r2SCAN predicts that Au1 Pd1 Zn1 (I4mm) has a mean atomic volume of 15 Å³/atom.
MS-B86bl gives C1 Ir1 N1 Pt1 Sr2 (F222) a mean atomic volume of 20 Å³/atom.
AM05 gives Ir1 Pt3 (Pmmm) a mean atomic volume of 15 Å³/atom.
r2SCAN gives Al3 N2 P1 (I-4m2) a mean atomic volume of 13 Å³/atom.
In experiments on AlN (P63mc), the volume is 10.43 Å³/atom (diffraction). r2SCAN+D3(BJ) predicts that rock-salt AlN has a mean atomic volume of 8 Å³/atom.
Experiment gives K3LuV2O8 (P-3m1) a volume of 16.07 Å³/atom (293 K, diffraction). r2SCAN+SOC predicts that glaserite-type K3LuV2O8 has a mean atomic volume of 16 Å³/atom.
mBEEF predicts that CaMg3 (P63/mmc) has a mean atomic volume of 27 Å³/atom.
PBEsol predicts that As2 Na1 O7 Sc1 (C2) has a mean atomic volume of 13 Å³/atom.